Calculated properties

crystal & space group & case & functional & remark & result & observed \\
\hline
NiFe2Hf3 & I4/mmm & I4/mmm order with 56% unlike pairs & DFT-LDA & doubtful: it includes the strain energy of another functional's geometry & relative energy E_rel (reference: P4/mmm ordering) 0.388 meV atom⁻¹ & - \\
MnFe2Pt2Pd5 & P4mm & -2.4% biaxial strain in the (001) plane & DFT (PBEsol) & - & ε_zz (z normal to the (001) plane) 2.959 % & - \\
famatinite-type GaIn3As4 & I-42m & +1.5% uniaxial strain along [001] & DFT (PBEsol) & - & calculated band gap 0.00 eV & unstrained In0.75Ga0.25As (alloy, F-43m): band gap = 0.57 eV (12 K, band-to-band photoluminescence peak) \\
Ga5IrFe4 & P4/mmm & - & DFT-LDA & - & magnetization M 0.20 μ_B/atom & - \\
CuMn4Sc5 & P4/mmm & - & SevenNet-0 (machine-learned potential) & - & G_H 16.79 GPa; E_VRH 46.05 GPa; C11 83.16 GPa; C12 38.86 GPa; C13 50.30 GPa; C33 94.78 GPa & - \\
NiIrZr2Ge4 & Pm & +3% uniaxial strain along [001] & DFT (PBEsol) & - & mean density of states in a window of roughly ±0.2 eV centred on E_F 0.366 states/eV per atom; energy relative to the unstrained structure 5.456 meV atom⁻¹; uniaxial normal stress (compression negative) 3.274 GPa & - \\
Sc3C2Ge & P63/mmc & -2.25% biaxial strain in the (11-20) plane & MACE-MPA-0 (machine-learned potential) & - & volume per atom 15.0 A^3/atom & - \\
Co4Pt5Cu & P4/mmm & - & HISS & - & magnetization M 1.05 μ_B/atom & - \\